formula & space group & system & functional & remark & result & observed \\
\hline
Al$_3$CuGe$_2$La$_3$ & #189 & - & HSE06 & - & E$_{form}$ -0.69 eV/atom & - \\
delafossite AgInO$_2$ & - & +1.2% uniaxial strain parallel to [1-100] & HSEsol & - & theoretical smallest valence-to-conduction band gap at the same k-point 2.592 eV; energy difference ΔE with respect to the unstrained lattice 0.970 meV atom⁻¹; longitudinal stress in uniaxial tension (+) or compression (−) 1.800 GPa & unstrained AgInO2 (3-layer polytype, R-3m): smallest direct gap 3.0 eV (powder, diffuse reflectance) \\
Ca$_4$MgTe$_5$ & #71 & - & MS-PBEl & - & E$_{form}$ -1.52 eV/atom & - \\
Ag$_3$F$_7$Si & #8 & under biaxial strain of +4.5% in the (100) plane & PBEsol & without LO-TO splitting & maximum zone-center phonon frequency (no LO-TO splitting) 702 cm-1 & - \\